First-principles data

When Cr5B3 (I4/mcm) is measured, a = 5.46 Å (Cr5B3 type).
Task: estimate the MS2 result for Cr₅B₃ (space group I4/mcm).
Answer: unit cell dimension a 5.407 angstrom and c 9.848 angstrom

Task: estimate the revPBE result for A15 Ti₃Au.
Answer: Ti spin moment 0.00 μ_B

Q: What does optB86b-vdW give for pyrite-type zinc disulfide?
A: The average volume per atom is 17.6 A^3/atom.

Task: estimate the r2SCAN+rVV10 result for layered perovskite distrontium titanate (remark: the highest polar mode's).
Answer: long-wavelength transverse optical (TO) phonon frequency 558 1/cm

Q: What does DD-RSH-CAM with spin-orbit coupling give for Ag3VO4 (space group C2/c) (on the r2SCAN structure)?
A: The calculated energy band gap is 2.66 eV.

In the lab, HoVO4 (I41/amd) shows a = 7.123, c = 6.289 Å (zircon, powder XRD).
Q: What does LAK give for zircon-type holmium vanadate?
A: The unit cell dimension a is 7.125 angstrom and the c is 6.319 angstrom.

Task: estimate the r2SCAN result for otavite (cadmium(II) carbonate) (space group R3̄c).
Answer: cohesion energy 4.92 eV atom⁻¹

Experimentally, CuSCN (rhombohedral beta-CuSCN, R3m) has a smallest direct gap of 3.84 eV (film, UV-vis absorption).
Task: estimate the r2SCAN0 result for orthorhombic alpha-copper thiocyanate.
Answer: calculated Eg^dir 4.66 eV

When RbPb2Cl5 (P21/c) is measured, the band gap is 4.83 eV (monoclinic).
Task: estimate the an optimally tuned hybrid with spin-orbit coupling result for RbPb2Cl5 (space group P21/c) (on the r2SCAN+rVV10 structure).
Answer: calculated energy band gap 5.15 eV

When HgSO4 (Pmn21) is measured, the volume is 12.59 Å³/atom (diffraction).
Q: What does LAK give for HgSO₄ (mercury(II) sulfate) (space group Pmn2₁)?
A: The average volume per atom is 13.1 A^3/atom.

In experiments on MgF2 (P42/mnm), the refractive index is 1.378 (293 K) and the size of the birefringence is 0.012 (single crystal, green light, optically positive).
Q: What does PBEsol give for rutile MgF2 (space group P42/mnm) (on the r2SCAN structure) (remark: on the structure from r²SCAN, of the electrons alone, at long wavelengths)?
A: The refractive index is 1.43 and the birefringence δ is 0.0130.

When InAs (F-43m) is measured, the band gap is 0.36 eV (zinc blende).
Task: estimate the evGW0 result for zincblende indium(III) arsenide (geometry optimized at the r²SCAN+rVV10 level).
Answer: calculated energy band gap 0.38 eV

When NiS (P63/mmc) is measured, a = 3.439, c = 5.348 Å (NiAs type, form stable above 485 C).
Q: What does PBE+D3 give for alpha-nickel monosulfide (remark: D3 may have made this false)?
A: The unit cell dimension a is 3.408 angstrom and the c is 5.145 angstrom.

Experimentally, Mg2Ge (Fm-3m) has a shear modulus of 46.9 GPa (single crystal, isotropic average of measured single-crystal elastic constants), a C11 of 117.9 GPa and a C12 of 23 GPa (single crystal, 298 K, adiabatic).
Q: What does r2SCAN give for antifluorite Mg2Ge (space group Fm-3m)?
A: The isotropic shear modulus is 49.6 GPa, the polycrystalline Young's modulus E is 115 GPa, the orientation-averaged Poisson's ratio is 0.157, the second-order elastic constant C11 is 124 GPa, the second-order elastic constant C12 is 21.5 GPa and the second-order elastic constant C13 is 21.5 GPa.

When AlH3 (R-3c) is measured, a = 4.449, c = 11.804 Å (α).
Q: What does HSE06 give for AlH₃ (aluminium hydride) (space group R3̄c)?
A: The unit cell dimension a is 4.422 angstrom and the c is 11.752 angstrom.

Experiment gives Cu2ZnSnSe4 (I-4) a highest zone-centre phonon of 236 cm⁻¹ (powder, Raman).
Q: What does PET-OMat, harmonic, on a structure that the potential relaxed and DFT didn't give for stannite-type copper zinc tin selenide (remark: without LO-TO splitting)?
A: The highest phonon wavenumber at q = 0 (without LO–TO splitting) is 214 1/cm.

When Bi6Cu3S10I (Pnma) is measured, the volume is 23.98 Å³/atom (296 K, diffraction).
Task: estimate the r2SCAN0 result for Bi6Cu3S10I (space group Pnma).
Answer: average volume per atom 24.1 A^3/atom

Q: What does BEEF-vdW give for GdSi (gadolinium monosilicide) (space group Pnma)?
A: The Gd spin moment is 7.04 μ_B.

Experimentally, LiFePO4 (Pnma) has a = 10.324, b = 6.004, c = 4.694 Å (olivine, powder, Pnma setting, X-ray diffraction, on the paper's own axes).
Task: estimate the vdW-DF2 result for LiFePO₄ (lithium ferrophosphate) (space group Pnma).
Answer: unit cell dimension a 10.574 angstrom, lattice parameter b 6.097 angstrom and c 4.779 angstrom

Measurements on PbB4O7 (Pmn21) find a volume of 8.58 Å³/atom (293 K, diffraction).
Q: What does PBE0 give for PbB₄O₇ (lead tetraborate) (space group Pmn2₁)?
A: The average volume per atom is 8.6 A^3/atom.

Experimentally, FeV2O4 (Fd-3m) has a = 8.47 Å (spinel).
Q: What does optB86b-vdW give for coulsonite (FeV₂O₄)?
A: The unit cell dimension a is 8.355 angstrom.

When NiWO4 (P2/c) is measured, the smallest direct gap is 3.0 eV (nanostructure, UV-Vis-NIR absorbance).
Task: estimate the HSE06 result for NiWO₄ (nickel(II) tungstate) (space group P2/c) (using the r2SCAN+U-optimized structure).
Answer: calculated Eg^dir 4.11 eV

Q: What does PBE give for LuCo₃ (space group R3̄m)?
A: The formation energy from the elements is -0.21 eV atom⁻¹.

As measured, Na (Im-3m) has a bulk modulus of 6.8 GPa (300 K).
Task: estimate the RPBE result for body-centered cubic elemental sodium.
Answer: bulk modulus K 7 GPa